DFT results

An atomically thin sheet of Mn2Ga2Se5 (two layers, parallel, Se over a deeper Se) was studied in DFT-LDA, where its net moment equals 1.05 μB per atom.
Within OFR2, Nb5V5Pd2 in Pmmm (1 + 1 superlattice) is found to have a volume of 15.4 Å³ per atom.
Within PET-OMat-S (machine-learned potential), zeta-phase Ta4C3 is found to have an energy of formation of -0.67 eV per atom.
Within GGA-PBEsol, CoNi2InSb in P-6m2 is found to have a volume of 15.1 Å³ per atom.
Within HSE06 hybrid DFT, cubic Laves phase TiCr2 is found to have a volume of 13.0 Å³ per atom. Measurements on TiCr2 (P63/mmc) find a volume of 14.05 Å³/atom (diffraction).
Within PET-OMat-S (machine-learned potential), Fe2CoAl2Ga2 in Fmmm (1 + 1 superlattice) is found to have a volume of 13.2 Å³ per atom.
Within HSE06 hybrid DFT, ST12 Si is found to have a median energy of the optical transitions of 3.746 eV.
Within PBEsol+SOC, MnCu4ZnAl2 in P4/mmm is found to have a density of states within about 0.4 eV of the Fermi level of 0.382 states/eV per atom, a largest spin moment on one atom of 3.120 μB and a largest orbital moment on one atom, in size of 0.008 μB.
Within rVV10, ordered Ta0.5Nb0.5S2 in P-3m1 (2 + 2 superlattice) is found to have an energy of formation of -1.16 eV per atom.
Within MACE-MPA-0 (machine-learned potential), NbRuO4 in Cmmm (1 + 1 superlattice) is found to have a shear modulus (Hill average) of 58.84 GPa, a Young's modulus (Hill average) of 161.0 GPa, a highest zone-centre vibration of the computed cell of 608.4 cm⁻¹, a Poisson's ratio (Hill average) of 0.368, a longitudinal speed of sound in a polycrystal of 6.781 km/s and a transverse speed of sound in a polycrystal of 3.101 km/s.
A15 Ti3Pd was studied in r²SCAN+rVV10, where its computed band gap equals 0.00 eV.
Within GGA-PBEsol, Zr2InN in R-3m is found to have a density of states within about 0.4 eV of the Fermi level of 0.417 states/eV per atom.
Cu3Ag3Al2 in P21/m (2 + 2 superlattice) was studied in HSE06 hybrid DFT, where its computed band gap equals 0.00 eV.
Within LDA (VWN), Y6Ga2CN in P4/mmm (1 + 1 superlattice) is found to have a density of states within about 0.4 eV of the Fermi level of 0.334 states/eV per atom.
Within MN12-SX, Y3PAs2 in I4/mmm is found to have a computed band gap of 0.00 eV.
Within HSE06 hybrid DFT, ordered Y2Al0.5Ga0.5Sn2 in Pmmn (2 + 2 superlattice) is found to have a computed band gap of 0.00 eV.
BaSrHgSn in P4/mmm (1 + 1 superlattice) was studied in WC, where its density of states within about 0.4 eV of the Fermi level equals 0.526 states/eV per atom.
Within SevenNet-0+D3(BJ) (machine-learned potential), ordered Ag2SiTe0.5S0.5Se2 in Cm (1 + 1 superlattice) is found to have a shear modulus (Hill average) of 8.87 GPa, a Young's modulus (Hill average) of 24.76 GPa, a highest zone-centre vibration of the computed cell of 432.3 cm⁻¹, a Poisson's ratio (Hill average) of 0.396, a longitudinal speed of sound in a polycrystal of 3.015 km/s and a transverse speed of sound in a polycrystal of 1.253 km/s.
Within r²SCAN+D3(BJ), ordered Hf0.5Zr0.5S1.75Te0.25 in Cm is found to have a density of states within about 0.4 eV of the Fermi level of 0.141 states/eV per atom.
Within rev-vdW-DF2, ordered HfSnSSe2.5Te0.5 in P3m1 (4 + 4 superlattice) is found to have an energy of formation of -0.85 eV per atom.
ordered Sc2Zr0.5Ti0.5O in P-3m1 (2 + 2 superlattice) was studied in HSE06 hybrid DFT, where its computed band gap equals 0.00 eV.
Within HSE06 hybrid DFT, Mo3W3Si2 in R32 (1 + 1 superlattice) is found to have an energy of formation of -0.20 eV per atom.
Within r2SCAN meta-GGA, Ga2TeSSe in Cc is found to have a hole mass (harmonic mean over directions) of 0.500 m_e.
Within HSE06 hybrid DFT, ordered ScTa0.5Nb0.5N2 in P3m1 (3 + 3 superlattice) is found to have a volume of 10.8 Å³ per atom.
VCoSiGe in Pmm2 (1 + 1 superlattice) was studied in PET-OMat-S (machine-learned potential), where its bulk modulus equals 151 GPa.
Fe4RbKSe4 in P4/mmm (1 + 1 superlattice) was studied in SOGGA, where its net moment equals 1.16 μB per atom.
MnFeCo in Cmme (2 + 2 superlattice) was studied in GGA-PBEsol, where its density equals 8.716 g/cm³, its mean distance to the nearest neighbour equals 2.393 Å, its lattice constant a equals 2.750 Å, its lattice constant b equals 11.90 Å, its lattice constant c equals 7.903 Å and its mean distance from Fe to its 8 nearest neighbours equals 2.411 Å.
Within r2SCAN meta-GGA, CoCuF4 in Cmmm (1 + 1 superlattice) is found to have a density of 4.859 g/cm³, a mean distance to the nearest neighbour of 1.929 Å, a lattice constant a of 6.364 Å, a lattice constant b of 6.550 Å, a lattice constant c of 3.254 Å and a mean distance from Cu to its 6 nearest neighbours of 2.036 Å.
Within GGA-PBEsol, Ni4Au in Immm is found to have a density of states within about 0.4 eV of the Fermi level of 1.504 states/eV per atom, a spin polarisation near the Fermi level of -60.15 % and a largest spin moment on one atom of 0.644 μB.
Within MS-B86bl, TiRh4ZnCdAl in P4/mmm (1 + 1 superlattice) (remark: doubtful: it includes the strain energy of another functional's geometry) is found to have an energy of formation of -0.68 eV per atom.
Within GGA-PBEsol, Y4AgAuMg2 in P4/mmm (1 + 1 superlattice) is found to have a density of states within about 0.4 eV of the Fermi level of 1.020 states/eV per atom.
ordered SnS0.25Se0.75 in Pm was studied in rev-vdW-DF2, where its volume equals 26.7 Å³ per atom.